Relaxed structures from a DFT study of Co on Si's site in Si2ON2 (Cmc21)

They can include metastable forms and reference structures, such as a clean host or a free molecule. Learned potentials proposed many of the starting structures, and made any amorphous part.

A periodic cell (CoN32O16Si31, charge -4, net moment 3 μB), relaxed in HSE06 with forces of up to 0.11 eV/Å left:
80
Lattice="8.8846 -5.5009 0 -8.8846 -5.5009 0 0 -5.5009 -9.712" pbc="T T T"
Si -2.871 -12.982 -9.702
Si -1.604 -10.163 -9.708
Si -1.158 -15.619 -9.549
O -4.453 -12.652 -9.517
O 4.453 -12.529 -9.548
O -0.012 -9.878 -9.506
N -1.984 -11.674 -8.962
N 1.94 -11.69 -8.99
N 6.988 -11.693 -9.004
N 2.513 -8.976 -9.001
N -2.51 -8.912 -8.98
N 1.857 -6.309 -8.952
N -2.438 -14.433 -8.934
N 2.549 -14.385 -8.944
O -0.34 -4.769 -7.966
Si -1.316 -6.084 -7.375
Si -1.587 -11.813 -7.295
Si 1.585 -11.843 -7.316
Si -5.992 -9.086 -7.343
Si 2.858 -9.053 -7.322
Si 6.022 -9.089 -7.291
Si -2.831 -8.982 -7.285
Si 1.52 -6.312 -7.33
O -0.004 -12.116 -7.08
O 4.428 -9.344 -7.097
O -4.4 -9.332 -7.015
O 0.054 -6.83 -6.776
N -1.942 -10.295 -6.551
N 1.963 -10.326 -6.563
N 2.524 -7.559 -6.557
N -2.412 -7.5 -6.568
N -2.483 -13.063 -6.524
N 2.48 -13.084 -6.543
N -6.831 -10.355 -6.516
N 6.695 -10.374 -6.397
Si 1.603 -10.182 -4.878
Si -1.562 -10.15 -4.875
Si -6.011 -7.444 -4.896
Si -2.836 -7.4 -4.93
Si 2.885 -7.421 -4.908
Si 6.035 -7.407 -4.858
Si 1.579 -4.694 -4.9
Si -1.617 -4.682 -4.842
O 0.024 -9.852 -4.663
O -4.433 -7.129 -4.661
O -0.012 -4.391 -4.676
O 4.459 -7.084 -4.628
N 1.936 -11.721 -4.177
N 2.544 -8.928 -4.165
N -1.937 -11.663 -4.133
N -6.414 -8.939 -4.118
N -2.47 -8.901 -4.125
N 6.421 -8.898 -4.072
N -1.975 -6.174 -4.06
N 1.959 -6.191 -4.113
Si 2.845 -9.102 -2.46
Si -7.326 -6.307 -2.477
Si -2.839 -9.11 -2.434
Si -1.588 -6.337 -2.411
Si 1.59 -6.336 -2.445
Si 7.305 -6.282 -2.428
Si -2.871 -3.551 -2.417
Si 2.861 -3.556 -2.449
O -0.013 -12.22 -2.297
O -4.449 -9.359 -2.251
O 4.445 -9.378 -2.219
O 0.003 -6.613 -2.202
N 1.9 -10.311 -1.889
N -1.985 -10.335 -1.705
N -6.409 -7.567 -1.702
N -2.485 -7.584 -1.666
N 2.509 -7.566 -1.706
N 6.399 -7.563 -1.685
N -1.966 -4.82 -1.667
N 1.949 -4.819 -1.698
Co 1.154 -10.09 -0.062
Si 2.886 -7.464 -0.006
Si 1.575 -4.688 -0.021
Si -2.849 -1.858 -0.008
Si 2.817 -1.903 -0.004

A periodic cell (CoN32O16Si31, charge +3), relaxed in HSE06 with forces of up to 0.30 eV/Å left:
80
Lattice="8.8846 -5.5009 0 -8.8846 -5.5009 0 0 -5.5009 -9.712" pbc="T T T"
Si 2.946 -7.42 -9.704
O 4.443 -12.409 -9.622
Si 1.478 -10.072 -9.615
O -0.065 -9.721 -9.597
O -0.133 -15.07 -9.55
O -4.418 -12.533 -9.493
N -2.565 -14.403 -8.969
N -1.928 -11.643 -8.974
N 6.928 -11.639 -8.989
N -2.572 -8.888 -8.983
N 1.94 -11.592 -8.933
N 2.415 -8.82 -8.888
N -6.142 -10.218 -8.789
N -6.642 -11.468 -8.736
Si 1.595 -11.899 -7.28
Si -1.543 -11.813 -7.3
Si -2.82 -9.064 -7.289
Si 6.009 -9.04 -7.285
Si -1.607 -6.292 -7.318
Si 2.872 -9.104 -7.23
O -0.017 -6.677 -7.191
O 0.024 -12.197 -7.085
Si -5.943 -9.301 -7.121
Si 1.534 -6.377 -7.103
O -4.375 -9.484 -6.974
O 4.44 -9.386 -7.05
N -1.856 -10.282 -6.562
N 6.955 -10.286 -6.55
N -6.392 -7.721 -6.601
N -2.505 -7.54 -6.558
N -2.513 -13.027 -6.548
N 1.991 -10.394 -6.514
N 2.459 -7.621 -6.452
N 1.913 -4.896 -6.367
Si -1.533 -10.157 -4.878
Si 1.587 -10.219 -4.858
Si -6.019 -7.509 -4.887
Si -2.877 -7.42 -4.886
Si 5.996 -7.383 -4.877
Si -1.629 -4.648 -4.862
Si 2.876 -7.43 -4.805
O -4.467 -7.181 -4.651
Si 1.487 -4.693 -4.737
O 0.039 -9.863 -4.584
O 4.423 -7.048 -4.586
O -0.062 -4.345 -4.524
N 1.929 -11.769 -4.151
N -1.945 -11.659 -4.132
N 2.514 -8.964 -4.091
N -2.458 -8.912 -4.13
N 6.326 -8.906 -4.128
N -2.006 -6.156 -4.119
N 1.882 -6.224 -4.054
N -6.429 -8.976 -4.018
Si -2.822 -9.053 -2.467
Si 2.923 -9.054 -2.455
Si -7.365 -6.474 -2.513
Si -1.657 -6.285 -2.45
Si 7.29 -6.313 -2.467
Si -2.887 -3.545 -2.454
Si 1.46 -6.414 -2.442
Si 2.946 -3.629 -2.386
O -0.026 -12.178 -2.197
O -4.388 -9.402 -2.171
O 4.435 -9.38 -2.115
O -0.078 -6.549 -2.137
N 1.935 -10.38 -1.818
N -1.943 -10.31 -1.704
N -2.507 -7.554 -1.687
N 2.42 -7.614 -1.653
N 6.376 -7.546 -1.707
N -2.015 -4.794 -1.692
N -6.439 -7.627 -1.618
N 2.217 -5.034 -1.482
Si 3.004 -6.558 -0.45
Co 1.46 -9.968 -0.201
Si -2.837 -7.386 -0.016
Si -1.644 -4.63 -0.035
Si 7.223 -4.625 -0.032
Si -2.86 -1.873 -0.045

A periodic cell (CoN32O16Si31, charge +2, net moment 1 μB), relaxed in HSE06 with forces of up to 0.17 eV/Å left:
80
Lattice="8.8846 -5.5009 0 -8.8846 -5.5009 0 0 -5.5009 -9.712" pbc="T T T"
Co -7.345 -10.136 -9.688
O -4.435 -12.585 -9.478
O 4.463 -12.615 -9.487
O 0.009 -9.865 -9.476
O -0.057 -15.232 -9.428
N 2.585 -14.452 -8.966
N -2.518 -14.431 -8.959
N -6.926 -11.677 -8.977
N -1.94 -11.687 -8.955
N 1.968 -11.683 -8.956
N 6.939 -11.684 -8.962
N -2.473 -8.938 -8.955
N 2.481 -8.909 -8.955
Si -1.552 -11.839 -7.287
Si 1.585 -11.833 -7.283
Si -2.844 -9.087 -7.284
Si 2.868 -9.078 -7.282
Si 6.007 -9.079 -7.281
Si -1.574 -6.328 -7.289
Si 1.567 -6.326 -7.265
Si -5.977 -9.102 -7.249
O 0.001 -6.639 -7.075
O 0.017 -12.159 -7.048
O -4.413 -9.419 -7.034
O 4.438 -9.387 -7.045
N -2.477 -13.077 -6.527
N 2.506 -13.083 -6.535
N -6.925 -10.326 -6.528
N -1.929 -10.33 -6.527
N 1.964 -10.329 -6.521
N 6.926 -10.326 -6.531
N -2.476 -7.578 -6.531
N 2.486 -7.571 -6.526
Si -1.554 -10.18 -4.856
Si 1.582 -10.178 -4.852
Si -5.997 -7.427 -4.856
Si -2.86 -7.428 -4.862
Si 2.877 -7.423 -4.855
Si 6.021 -7.426 -4.857
Si -1.567 -4.677 -4.863
Si 1.574 -4.673 -4.854
O 0.014 -9.871 -4.6
O -4.43 -7.117 -4.619
O 4.449 -7.12 -4.617
O 0.004 -4.363 -4.626
N -1.946 -11.686 -4.098
N 1.975 -11.681 -4.084
N -6.39 -8.934 -4.106
N -2.472 -8.934 -4.105
N 2.493 -8.932 -4.088
N 6.407 -8.935 -4.1
N -1.948 -6.183 -4.103
N 1.962 -6.179 -4.101
Si -2.866 -9.08 -2.438
Si 2.907 -9.059 -2.428
Si -7.307 -6.375 -2.426
Si -1.565 -6.338 -2.432
Si 1.569 -6.329 -2.435
Si 7.319 -6.331 -2.43
Si -2.848 -3.583 -2.429
Si 2.885 -3.605 -2.442
O 0.009 -12.123 -2.173
O -4.432 -9.41 -2.199
O 4.463 -9.383 -2.176
O 0.005 -6.653 -2.194
N -1.954 -10.326 -1.677
N -6.383 -7.6 -1.684
N -2.484 -7.577 -1.675
N 2.485 -7.576 -1.672
N 6.422 -7.582 -1.672
N -1.946 -4.832 -1.672
N 1.964 -4.833 -1.671
N 2.03 -10.363 -1.646
Si -2.864 -7.415 -0.006
Si 2.896 -7.392 -0.024
Si -1.559 -4.683 -0.002
Si 1.576 -4.671 -0.005
Si 7.253 -4.675 -0.007
Si -2.848 -1.937 -0.006
Si 2.905 -1.936 -0.035

A periodic cell (CoN32O16Si31, charge -5, net moment 2 μB), relaxed in HSE06 with forces of up to 0.30 eV/Å left:
80
Lattice="8.8846 -5.5009 0 -8.8846 -5.5009 0 0 -5.5009 -9.712" pbc="T T T"
Co 1.007 -15.485 -9.688
Si -2.872 -12.992 -9.702
Si 2.906 -12.958 -9.705
Si 2.802 -7.371 -9.691
Si -2.824 -7.336 -9.709
O 4.479 -12.497 -9.559
O -4.446 -12.651 -9.526
O -0.01 -9.889 -9.511
N -2.453 -14.461 -8.955
N -1.975 -11.681 -8.971
N 1.96 -11.677 -8.975
N 7.015 -11.669 -8.986
N 2.519 -8.964 -8.995
N -2.499 -8.906 -8.983
N 1.84 -6.285 -8.971
N 2.601 -14.376 -8.935
O -0.027 -5.061 -7.657
Si 1.293 -6.189 -7.392
Si -1.575 -11.827 -7.305
Si 1.605 -11.828 -7.302
Si -5.981 -9.096 -7.33
Si 6.008 -9.122 -7.317
Si -2.834 -8.994 -7.292
Si 2.834 -8.996 -7.304
Si -1.276 -6.194 -7.343
O 0.008 -12.118 -7.082
O 4.413 -9.339 -7.087
O -4.385 -9.352 -7.009
O 0.003 -7.154 -6.798
N -1.931 -10.304 -6.563
N 1.958 -10.306 -6.552
N -2.48 -7.5 -6.575
N 2.498 -7.508 -6.578
N -2.474 -13.084 -6.547
N 2.498 -13.07 -6.528
N -6.752 -10.364 -6.469
N 6.732 -10.387 -6.437
Si -1.562 -10.156 -4.888
Si 1.606 -10.16 -4.865
Si -6.024 -7.423 -4.874
Si -2.856 -7.399 -4.932
Si 2.863 -7.392 -4.948
Si 6.019 -7.421 -4.887
Si -1.601 -4.683 -4.87
Si 1.604 -4.681 -4.896
O -0.002 -4.396 -4.674
O 0.012 -9.861 -4.649
O -4.439 -7.125 -4.623
O 4.454 -7.084 -4.646
N -1.956 -11.67 -4.155
N 1.945 -11.692 -4.156
N 2.53 -8.891 -4.164
N -6.427 -8.913 -4.094
N -2.481 -8.908 -4.137
N 6.42 -8.906 -4.087
N -1.97 -6.177 -4.076
N 1.968 -6.17 -4.095
Si -2.857 -9.1 -2.454
Si 2.821 -9.079 -2.452
Si 7.313 -6.318 -2.466
O -0.014 -12.241 -2.355
Si -7.328 -6.26 -2.435
Si -1.58 -6.335 -2.423
Si 1.605 -6.319 -2.435
Si -2.881 -3.554 -2.427
Si 2.846 -3.524 -2.43
O -4.456 -9.352 -2.25
O 4.435 -9.365 -2.233
O 0.009 -6.594 -2.206
N 1.858 -10.258 -1.88
N -2 -10.355 -1.743
N -2.473 -7.592 -1.676
N 6.409 -7.569 -1.687
N -6.401 -7.537 -1.689
N 2.533 -7.533 -1.695
N -1.975 -4.823 -1.675
N 1.947 -4.797 -1.686
Si -1.191 -10.137 -0.065
Si -1.6 -4.664 -0.002
Si 1.589 -4.675 -0.006

A periodic cell (CoN32O16Si31, charge +1), relaxed in HSE06 with forces of up to 0.14 eV/Å left:
80
Lattice="8.8846 -5.5009 0 -8.8846 -5.5009 0 0 -5.5009 -9.712" pbc="T T T"
Si -2.883 -12.901 -9.708
Co -7.398 -10.171 -9.702
Si -1.564 -10.176 -9.706
Si 7.253 -10.141 -9.668
Si -2.853 -7.426 -9.71
O 4.452 -12.609 -9.49
O -4.458 -12.537 -9.483
O 0.01 -9.855 -9.471
O -0.113 -15.181 -9.255
N -2.602 -14.422 -8.952
N 2.534 -14.434 -8.972
N -6.989 -11.75 -8.997
N 1.948 -11.699 -8.971
N -2.478 -8.928 -8.952
N 2.497 -8.936 -8.968
N -1.952 -11.676 -8.946
N 6.921 -11.671 -8.95
Si -1.574 -11.828 -7.276
Si 1.564 -11.842 -7.294
Si -6.005 -9.091 -7.266
Si -2.857 -9.078 -7.283
Si 2.858 -9.088 -7.283
Si 5.985 -9.064 -7.266
Si -1.599 -6.318 -7.28
Si 1.54 -6.342 -7.262
O -4.438 -9.414 -7.07
O -0.022 -6.656 -7.063
O -0.002 -12.16 -7.047
O 4.418 -9.397 -7.008
N -2.503 -13.061 -6.517
N 2.493 -13.082 -6.539
N -6.937 -10.336 -6.547
N -1.941 -10.317 -6.519
N 1.937 -10.333 -6.539
N 6.915 -10.313 -6.526
N -2.502 -7.57 -6.523
N 2.474 -7.578 -6.534
Si 1.571 -10.186 -4.867
Si -6.001 -7.437 -4.87
Si 2.873 -7.427 -4.865
Si -1.576 -4.666 -4.86
Si 1.565 -4.68 -4.867
Si -1.567 -10.165 -4.849
Si -2.864 -7.417 -4.849
Si 6.019 -7.411 -4.844
O 0.01 -9.858 -4.596
O -4.44 -7.104 -4.615
O 4.439 -7.111 -4.609
O 0.002 -4.348 -4.635
N -1.953 -11.665 -4.082
N 1.947 -11.701 -4.118
N -6.379 -8.949 -4.12
N -2.477 -8.92 -4.09
N 2.502 -8.946 -4.104
N 6.409 -8.917 -4.094
N -1.949 -6.17 -4.097
N 1.942 -6.19 -4.118
Si 2.945 -9.052 -2.456
Si -7.306 -6.394 -2.464
Si 1.561 -6.337 -2.45
Si 2.896 -3.618 -2.458
Si -2.854 -9.067 -2.421
Si -1.57 -6.325 -2.427
Si 7.312 -6.302 -2.413
Si -2.824 -3.569 -2.424
O 0.013 -12.102 -2.17
O -4.424 -9.417 -2.188
O 4.484 -9.4 -2.174
O 0.001 -6.662 -2.191
N 2.061 -10.376 -1.673
N -6.377 -7.604 -1.699
N -2.501 -7.557 -1.664
N 2.5 -7.58 -1.697
N 6.416 -7.563 -1.664
N -1.924 -4.816 -1.667
N 1.962 -4.84 -1.683
N -1.928 -10.298 -1.645
Si 2.89 -7.402 -0.037
Si 1.569 -4.686 -0.016
Si 2.905 -1.964 -0.042

A periodic cell (CoN32O16Si31, charge +1, net moment 4 μB), relaxed in HSE06 with forces of up to 0.15 eV/Å left:
80
Lattice="8.8846 -5.5009 0 -8.8846 -5.5009 0 0 -5.5009 -9.712" pbc="T T T"
Si -2.89 -12.904 -9.707
Si -1.562 -10.183 -9.707
Si 7.239 -10.141 -9.674
Si -2.829 -7.426 -9.711
O 4.473 -12.615 -9.492
O -4.464 -12.542 -9.486
O 0.009 -9.857 -9.463
O -0.134 -15.18 -9.295
N -6.953 -11.745 -8.974
N 1.948 -11.698 -8.965
N 2.517 -8.958 -8.972
N -2.465 -8.928 -8.951
N -2.613 -14.423 -8.948
N 2.554 -14.386 -8.936
N -1.953 -11.681 -8.944
N 6.921 -11.669 -8.941
Si -1.568 -11.83 -7.275
Si 1.57 -11.837 -7.283
Si -2.837 -9.076 -7.282
Si 2.859 -9.086 -7.284
Si 5.98 -9.061 -7.263
Si -1.594 -6.311 -7.274
Si 1.549 -6.329 -7.268
Si -5.982 -9.08 -7.218
O -4.422 -9.425 -7.081
O -0.014 -6.636 -7.058
O 0.007 -12.165 -7.05
O 4.416 -9.392 -6.993
N -2.497 -13.06 -6.515
N 2.503 -13.074 -6.525
N -6.935 -10.321 -6.537
N -1.93 -10.316 -6.52
N 1.935 -10.328 -6.537
N 6.911 -10.309 -6.523
N -2.495 -7.57 -6.52
N 2.478 -7.571 -6.54
Si 1.572 -10.181 -4.863
Si -6.001 -7.433 -4.855
Si 2.876 -7.421 -4.871
Si -1.582 -4.665 -4.857
Si 1.557 -4.681 -4.858
Si -1.561 -10.168 -4.847
Si -2.862 -7.418 -4.846
Si 6.019 -7.411 -4.843
O 0.012 -9.85 -4.596
O -4.439 -7.106 -4.609
O 4.44 -7.101 -4.612
O -0.005 -4.347 -4.629
N -1.951 -11.667 -4.083
N 1.933 -11.707 -4.13
N -6.381 -8.951 -4.118
N -2.478 -8.923 -4.093
N 2.513 -8.94 -4.114
N 6.402 -8.918 -4.091
N -1.951 -6.17 -4.095
N 1.938 -6.192 -4.116
Si 2.932 -9.061 -2.46
Si -7.314 -6.393 -2.472
Si 2.888 -3.62 -2.451
Si -2.861 -9.07 -2.423
Si -1.575 -6.331 -2.425
Si 1.556 -6.345 -2.449
Si 7.315 -6.308 -2.415
Si -2.83 -3.572 -2.421
O 0.007 -12.127 -2.174
O -4.432 -9.42 -2.189
O 4.478 -9.389 -2.161
O -0.004 -6.675 -2.189
N 2.01 -10.363 -1.757
N -1.941 -10.305 -1.651
N -6.395 -7.612 -1.695
N -2.507 -7.561 -1.663
N 2.506 -7.576 -1.69
N 6.424 -7.569 -1.663
N -1.926 -4.82 -1.666
N 1.956 -4.848 -1.682
Co -7.432 -4.736 -0.073
Si 2.914 -7.351 -0.045
Si 1.566 -4.683 -0.016
Si 2.895 -1.973 -0.039

A periodic cell (CoN32O16Si31, net moment 1 μB), relaxed in HSE06 with forces of up to 0.13 eV/Å left:
80
Lattice="8.8846 -5.5009 0 -8.8846 -5.5009 0 0 -5.5009 -9.712" pbc="T T T"
Si -2.9 -12.896 -9.707
Si -1.56 -10.168 -9.703
Si 7.263 -10.129 -9.659
Si -2.865 -7.416 -9.707
O 4.444 -12.603 -9.491
O -4.468 -12.534 -9.489
O 0.018 -9.863 -9.473
O -0.123 -15.154 -9.228
N 2.57 -14.463 -8.97
N -2.62 -14.419 -8.954
N -7.003 -11.752 -8.992
N 1.946 -11.709 -8.968
N 2.514 -8.949 -8.969
N -1.956 -11.672 -8.948
N 6.921 -11.664 -8.946
N -2.474 -8.919 -8.945
Si 1.575 -11.861 -7.295
Si -1.569 -11.828 -7.279
Si -5.996 -9.113 -7.296
Si -2.856 -9.076 -7.275
Si 2.855 -9.094 -7.285
Si 5.983 -9.061 -7.266
Si -1.588 -6.31 -7.277
Si 1.551 -6.342 -7.289
O 0 -12.166 -7.049
O -4.423 -9.417 -7.028
O 4.421 -9.394 -6.993
O -0.018 -6.643 -7.035
N -2.502 -13.057 -6.517
N 2.501 -13.105 -6.541
N -6.919 -10.351 -6.54
N -1.925 -10.314 -6.519
N 1.941 -10.348 -6.543
N 6.918 -10.305 -6.523
N -2.496 -7.563 -6.522
N 2.469 -7.589 -6.535
Si 1.587 -10.204 -4.864
Si -6.004 -7.453 -4.874
Si 2.871 -7.447 -4.867
Si -1.568 -4.659 -4.857
Si 1.582 -4.701 -4.868
Si -1.554 -10.164 -4.847
Si -2.861 -7.416 -4.85
Si 6.021 -7.405 -4.843
O 0.021 -9.866 -4.605
O -4.438 -7.12 -4.613
O 4.44 -7.109 -4.62
O 0.013 -4.364 -4.635
N -1.953 -11.66 -4.078
N 1.941 -11.726 -4.127
N -6.365 -8.968 -4.12
N 2.521 -8.963 -4.114
N -2.462 -8.914 -4.087
N 6.422 -8.907 -4.09
N -1.954 -6.162 -4.094
N 1.94 -6.211 -4.11
Si -7.287 -6.377 -2.45
Si -2.846 -9.073 -2.418
Si 2.908 -9.105 -2.44
Si 1.571 -6.361 -2.438
Si -1.574 -6.321 -2.424
Si 7.333 -6.307 -2.408
Si -2.833 -3.56 -2.421
Si 2.894 -3.627 -2.449
O 0.019 -12.151 -2.189
O -4.416 -9.431 -2.198
O 4.483 -9.375 -2.188
O -0.004 -6.659 -2.193
N 2.038 -10.392 -1.72
N -6.381 -7.627 -1.696
N -2.508 -7.555 -1.664
N 2.486 -7.608 -1.685
N 6.417 -7.556 -1.659
N 1.967 -4.858 -1.681
N -1.926 -4.81 -1.664
N -1.905 -10.295 -1.641
Si 2.875 -7.448 -0.018
Co -7.429 -4.67 -0.02
Si 1.586 -4.698 -0.01
Si 2.876 -1.946 -0.034

A periodic cell (CoN32O16Si31, net moment 3 μB), relaxed in HSE06 with forces of up to 0.19 eV/Å left:
80
Lattice="8.8846 -5.5009 0 -8.8846 -5.5009 0 0 -5.5009 -9.712" pbc="T T T"
Si -2.901 -12.899 -9.705
Si -1.565 -10.165 -9.701
Si 7.258 -10.141 -9.657
Si -2.856 -7.411 -9.71
O -4.47 -12.543 -9.484
O 4.467 -12.537 -9.52
O 0.013 -9.855 -9.471
O -0.127 -15.186 -9.237
N -2.612 -14.421 -8.951
N 2.599 -14.401 -8.97
N 1.945 -11.698 -8.971
N 2.535 -8.974 -8.978
N 1.871 -6.288 -8.992
N -1.96 -11.671 -8.948
N 6.931 -11.673 -8.941
N -2.487 -8.918 -8.947
Si 1.574 -11.852 -7.299
Si -1.571 -11.825 -7.279
Si -5.997 -9.085 -7.301
Si -2.864 -9.075 -7.274
Si 2.857 -9.092 -7.292
Si 5.983 -9.06 -7.264
Si -1.592 -6.312 -7.271
Si 1.536 -6.343 -7.302
O -0.001 -12.156 -7.051
O -4.43 -9.415 -7.024
O 4.421 -9.386 -6.985
O -0.027 -6.639 -7.004
N -6.93 -10.336 -6.563
N -2.498 -13.057 -6.516
N 2.498 -13.087 -6.532
N -1.932 -10.312 -6.519
N 1.941 -10.339 -6.542
N 6.911 -10.306 -6.52
N -2.506 -7.563 -6.519
N 2.468 -7.583 -6.545
Si 1.582 -10.195 -4.867
Si -6.007 -7.445 -4.868
Si 2.865 -7.434 -4.876
Si -1.572 -4.659 -4.857
Si 1.575 -4.689 -4.888
Si -1.561 -10.162 -4.847
Si -2.866 -7.415 -4.846
Si 6.017 -7.405 -4.844
O 0.016 -9.863 -4.605
O -4.441 -7.115 -4.602
O 4.436 -7.106 -4.623
O 0.007 -4.354 -4.638
N -1.957 -11.66 -4.079
N 1.942 -11.712 -4.12
N -6.374 -8.961 -4.122
N 2.512 -8.95 -4.115
N -2.466 -8.914 -4.084
N 6.413 -8.909 -4.089
N -1.957 -6.162 -4.093
N 1.936 -6.197 -4.121
Si 2.888 -3.617 -2.452
Si -2.851 -9.073 -2.415
Si 2.911 -9.074 -2.445
Si -7.295 -6.378 -2.449
Si -1.574 -6.324 -2.423
Si 1.57 -6.348 -2.447
Si 7.326 -6.308 -2.411
Si -2.837 -3.566 -2.42
O 0.014 -12.14 -2.19
O -4.423 -9.426 -2.2
O 4.475 -9.383 -2.183
O -0.002 -6.664 -2.197
N 2.002 -10.362 -1.726
N -6.377 -7.613 -1.695
N -2.508 -7.557 -1.661
N 2.506 -7.58 -1.692
N 6.424 -7.565 -1.662
N -1.929 -4.815 -1.663
N 1.952 -4.844 -1.69
N -1.915 -10.3 -1.64
Si 2.904 -7.411 -0.021
Co -7.398 -4.659 -0.013
Si 1.58 -4.694 -0.015
Si 2.872 -1.959 -0.023

A periodic cell (CoN32O16Si31, charge -4, net moment 1 μB), relaxed in HSE06 with forces of up to 0.15 eV/Å left:
80
Lattice="8.8846 -5.5009 0 -8.8846 -5.5009 0 0 -5.5009 -9.712" pbc="T T T"
Si -1.223 -15.692 -9.681
Co 0.958 -15.595 -9.683
Si 2.875 -12.973 -9.689
Si 2.834 -7.404 -9.693
O -4.428 -12.671 -9.52
O 4.442 -12.51 -9.547
O -0.016 -9.865 -9.514
N -2.414 -14.45 -8.99
N -1.963 -11.683 -8.982
N 1.931 -11.688 -8.965
N 6.968 -11.715 -9.028
N 2.526 -8.983 -8.978
N -2.527 -8.926 -8.994
N 2.571 -14.397 -8.93
N 1.911 -6.3 -8.927
O 8.59 -10.224 -8.132
Si -1.268 -6.07 -7.435
Si -1.584 -11.808 -7.31
Si 1.588 -11.841 -7.291
Si -5.986 -9.075 -7.333
Si 2.887 -9.07 -7.303
Si 6.056 -9.092 -7.336
Si -2.828 -8.972 -7.293
Si 1.597 -6.32 -7.317
O -0.006 -12.101 -7.061
O 4.465 -9.374 -7.113
O -4.39 -9.303 -6.983
O 0.092 -6.775 -6.811
N -2.488 -13.063 -6.553
N -1.945 -10.294 -6.567
N -2.378 -7.49 -6.589
N 2.465 -13.082 -6.507
N -6.811 -10.351 -6.497
N 1.989 -10.332 -6.529
N 6.801 -10.345 -6.453
N 2.548 -7.583 -6.522
Si -2.822 -7.399 -4.954
Si -1.568 -10.162 -4.892
Si -6.007 -7.423 -4.863
Si 2.879 -7.435 -4.866
Si 6.024 -7.425 -4.882
Si -1.589 -4.68 -4.863
Si 1.6 -4.683 -4.883
Si 1.605 -10.184 -4.847
O 0.015 -9.877 -4.672
O -4.417 -7.12 -4.676
O 0.007 -4.377 -4.659
O 4.457 -7.108 -4.613
N -1.96 -11.672 -4.151
N 1.97 -11.692 -4.105
N -6.406 -8.924 -4.095
N -2.47 -8.906 -4.141
N 2.505 -8.923 -4.108
N 6.402 -8.92 -4.097
N -1.956 -6.174 -4.088
N 1.971 -6.18 -4.093
Si -2.846 -9.103 -2.456
Si 7.29 -6.316 -2.454
Si 2.783 -9.11 -2.391
Si -7.36 -6.276 -2.403
Si -1.583 -6.328 -2.434
Si 1.596 -6.323 -2.425
Si -2.916 -3.571 -2.438
Si 2.855 -3.536 -2.425
O -0.038 -12.266 -2.334
O 4.402 -9.41 -2.217
O -4.449 -9.347 -2.242
O 0.004 -6.594 -2.201
N 1.777 -10.266 -1.781
N -1.993 -10.349 -1.725
N -6.415 -7.551 -1.672
N -2.472 -7.584 -1.694
N 2.499 -7.552 -1.676
N 6.358 -7.575 -1.708
N -1.983 -4.821 -1.684
N 1.954 -4.807 -1.678
Si -2.853 -7.484 -0.016
Si -1.605 -4.664 -0.014
Si 1.577 -4.684 -0.001
Si -2.878 -1.879 -0.023

A periodic cell (CoN32O16Si31, charge +3), relaxed in DD-RSH-CAM with forces of up to 0.27 eV/Å left:
80
Lattice="8.8846 -5.5009 0 -8.8846 -5.5009 0 0 -5.5009 -9.712" pbc="T T T"
Si 1.49 -10.106 -9.596
O -0.053 -9.834 -9.594
O -4.48 -12.576 -9.473
O -0.051 -15.365 -9.414
N -2.521 -14.396 -8.963
N -1.998 -11.635 -8.97
N 6.894 -11.641 -8.962
N -2.525 -8.875 -9
N 1.984 -11.613 -8.904
N 2.381 -8.816 -8.876
N -6.594 -10.133 -8.817
N -6.649 -11.35 -8.717
Si 1.573 -11.865 -7.253
Si -1.592 -11.79 -7.305
O -4.491 -9.364 -7.25
Si 6.035 -9.052 -7.288
Si -2.878 -9.05 -7.33
Si -1.581 -6.307 -7.316
Si 2.892 -9.104 -7.227
O 0.033 -6.622 -7.218
O -0.008 -12.061 -7.132
O 4.458 -9.351 -7.094
Si -6.059 -9.259 -7.11
Si 1.579 -6.376 -7.042
N -2.48 -7.564 -6.552
N 2.367 -13.223 -6.538
N -2.472 -13.048 -6.541
N 2.028 -10.39 -6.498
N -1.992 -10.292 -6.546
N 6.954 -10.31 -6.538
N 2.486 -7.63 -6.438
N 2.002 -4.943 -6.279
Si -1.549 -10.148 -4.884
Si -2.893 -7.443 -4.886
Si 6.056 -7.391 -4.872
Si -1.606 -4.684 -4.86
Si 1.595 -10.217 -4.844
Si -6.062 -7.517 -4.842
Si 2.94 -7.462 -4.799
O 0.035 -9.88 -4.676
O -4.49 -7.273 -4.715
Si 1.531 -4.748 -4.674
O 4.48 -7.105 -4.606
O -0.029 -4.502 -4.534
N 1.964 -11.743 -4.106
N -1.929 -11.643 -4.121
N 2.556 -8.972 -4.116
N -2.448 -8.909 -4.1
N 6.434 -8.895 -4.126
N -2.056 -6.166 -4.105
N -6.449 -8.993 -3.976
N 1.967 -6.272 -3.985
Si 2.98 -9.164 -2.5
Si 7.345 -6.279 -2.461
Si -2.804 -3.515 -2.466
Si -2.829 -9.057 -2.44
Si 1.448 -6.489 -2.412
Si -7.327 -6.357 -2.441
Si -1.678 -6.298 -2.447
Si 2.94 -3.644 -2.363
O 0.01 -12.1 -2.201
O -4.396 -9.384 -2.165
O 4.513 -9.258 -2.195
O -0.094 -6.608 -2.17
N 2.013 -10.344 -1.802
N -1.922 -10.289 -1.681
N -2.533 -7.549 -1.666
N 6.469 -7.536 -1.707
N -1.991 -4.801 -1.696
N -6.481 -7.661 -1.623
N 2.321 -7.762 -1.534
N 2.239 -5.113 -1.457
Co 1.34 -9.285 -0.52
Si 3.016 -6.588 -0.436
Si -2.824 -1.87 -0.069
Si -2.884 -7.399 0.001
O 4.468 -6.95 -0.011
Si -1.643 -4.645 -0.038
Si 7.278 -4.642 -0.002
Si 2.899 -1.942 -0.033
